DFT results

When bulk GeO2 (rutile, P42/mnm) is measured, the optical gap is 5.35 eV (direct-allowed transition). At the HISS level, the (100) surface of GeO2 [C2/m] (13.7 Å film) shows a computed lowest direct bandgap of 5.471 eV. At the rVV10 level, a nanosheet of Sn4PtS3Se7 [#8] (1-layer) shows a computed lowest direct bandgap of 0.776 eV. According to r2SCAN-L, In4GaP3As2 [#44] has a computed lowest direct bandgap of 0.450 eV. According to hybrid DFT (HSE06), the (11-20) face of HgZnSeTe [#156] (8.6 Å thick film) has a computed lowest direct bandgap of 1.806 eV. According to r2SCAN+rVV10, the (100) face of Na2CrO4 [#121] (13.8 Å thick film) has a computed lowest direct bandgap of 2.964 eV. At the hybrid DFT (HSE06) level, the (11-20) surface of RbAgF2 [R-3m] (12.3 Å film) shows a computed lowest direct bandgap of 4.159 eV. According to hybrid DFT (HSE06), the (110) face of Cs2TiF6 [#225] (6.4 Å thick film) has a computed lowest direct bandgap of 7.393 eV. According to hybrid DFT (HSE06), Ba3AlN3 [#176] has a computed lowest direct bandgap of 1.230 eV. In experiments on bulk ZnMoO4 (P2/c), the band gap is 3.17 eV (powder, diffuse reflectance). At the DFT (PBEsol) level, the (001) face of ZnMoO4 [#13] (7.3 Å thick film) shows a computed lowest direct bandgap of 2.390 eV. According to r2SCAN+rVV10, a (001) thin film of PbCl2 (about 9 Å thick, with fluorine in place of the outermost chlorine) has a computed lowest direct bandgap of 4.431 eV. At the HISS level, the (100) surface of Ga3Al2P5 [C2] (12.9 Å film) shows a computed lowest direct bandgap of 2.224 eV. According to hybrid DFT (HSE06), the (11-20) face of BeZn2Se2Te [#156] (9.9 Å thick film) has a computed lowest direct bandgap of 2.863 eV.